Simulation summary

NdGaO3 [Pnma] was studied in Boltzmann equation in the hybrid HSE06, where its fractional contribution of the wave-like channel to κ_ph at T = 300 K (BTE, HSE06 force constants) equals 8.72 %, its lattice thermal conductivity anisotropy ratio κ_max/κ_min at 300 K (BTE, HSE06) equals 1.32, its lattice contribution to the thermal conductivity at 300 K, minimized over direction (Boltzmann equation, HSE06 hybrid functional) equals 5.21 W/mK, its avg. phonon linewidth/frequency (300 K, BTE, HSE06) equals 2.56 % and its Tr(κ_ph)/3 at 300 K at the HSE06 level equals 6.29 W/mK. Experimentally, it has a thermal conductivity of 5.9 W/(m K) (295 K, dc heated bar).